- Ba6 S1 Se3 Te2 (C2/m): SCAN+rVV10 theoretical VBM–CBM gap 2.02 eV
- KBaP (F-43m), -1.2% biaxial strain in the (110) plane: PBEsol CBM effective mass 0.26 m₀
- FeBiO4 (I41md): r2SCAN (remark: doubtful: two programs disagree under PBEsol) density of states N(E) averaged over approximately EF ± 0.4 eV 0.160 states/eV per atom, spin polarization P close to the Fermi level -10.15 %
- C20H10N2 (P-1), at a pressure of 2 GPa: evGW0@r2SCAN theoretical VBM–CBM gap 2.24 eV
- Al1 Lu3 O6 (Cmc21), (100) plane strained biaxially by +3.6%: r2SCAN CBM effective mass 0.37 m₀
- In1 Pt2 Pu2 (P4/mbm): HSE06 (remark: not the ground state) atomic volume 23.2 Å³/atom
- O5 Sc2 Sr2 (P4/mmm): r2SCAN theoretical direct band gap 2.428 eV
- MnP-type MoAs (Pnma), -0.75% uniaxial strain along [010]: HSEsol theoretical VBM–CBM gap 0.00 eV
- O9 V4 (Pnma), under uniaxial strain of +1% in the [010] direction: r2SCAN spin polarization P close to the Fermi level 93.58 %, max. atomic spin moment ms 0.993 Bohr magnetons, E(ε) − E(0) 0.990 meV per atom, uniaxial normal stress (compression negative) 2.823 GPa
- Ag4 Au1 In1 (Cmmm): HLE17 density of states N(E) averaged over approximately EF ± 0.2 eV 0.271 states/eV per atom
- Al4CO4 (Cmc21), +1% uniaxial strain along [001]: MACE-MPA-0 (machine-learned potential) atomic volume 12.6 Å³/atom [lab value: unstrained Al4CO4 (Cmc21): volume = 12.46 Å³/atom (diffraction)]
- CF5NS2 (P-1): sX-LDA theoretical VBM–CBM gap 4.40 eV
- S1 Se1 Sn1 Zn1 (P2/m): PBEsol formation energy per atom -0.42 eV atom⁻¹
- La2Mn3ZnGe4 (P-4m2): r2SCAN (remark: doubtful: it includes the strain energy of another functional's geometry) formation energy per atom -0.55 eV atom⁻¹
- Ag2 Ni5 Sb1 (I4/mmm): LAK (remark: doubtful: it includes the strain energy of another functional's geometry) formation energy per atom 0.20 eV atom⁻¹
- Ni1 Pt6 Ru1 (P4/mmm): SevenNet-0 (machine-learned potential) formation energy per atom 0.01 eV atom⁻¹
- MoPd2 (Immm): r2SCAN-L density of states N(E) averaged over approximately EF ± 0.2 eV 0.707 states/eV per atom, Fermi velocity averaged over the Fermi surface 4.499 10⁵ m/s
- C3 Pb7 Si2 (P3m1): HSE06 (remark: doubtful: it includes the strain energy of another functional's geometry) formation energy per atom 0.82 eV atom⁻¹
- FeTi2S4 (Fd-3m): optB86b-vdW (remark: not the ground state) net magnetic moment μ 0.31 μB/atom
- Au5 Cu5 Sn2 (P2), at a pressure of 7.5 GPa: HSEsol atomic volume 14.8 Å³/atom
- FePd7 (I4/mmm): LDA density of states N(E) averaged over approximately EF ± 0.2 eV 2.287 states/eV per atom, max. atomic spin moment ms 0.000 Bohr magnetons, spin polarization P close to the Fermi level -22.91 %
- germanium carbide (P3m1), at a pressure of 6 GPa: HISS theoretical direct band gap 4.975 eV
- Cu2 S1 Si1 Te3 Zn1 (Pc): PBEsol strong-absorption edge at α = 10 × 10⁴ cm⁻¹ 1.914 eV, 589 nm reflectivity 37.09 %, 589 nm refractive index 3.971, absorption index k at 589 nm 0.733, 193 nm refractive index 1.558, absorption index k at 193 nm 2.195
- Al5 Ir1 Nb2 (C2/m): optB88-vdW density of states N(E) averaged over approximately EF ± 0.2 eV 0.565 states/eV per atom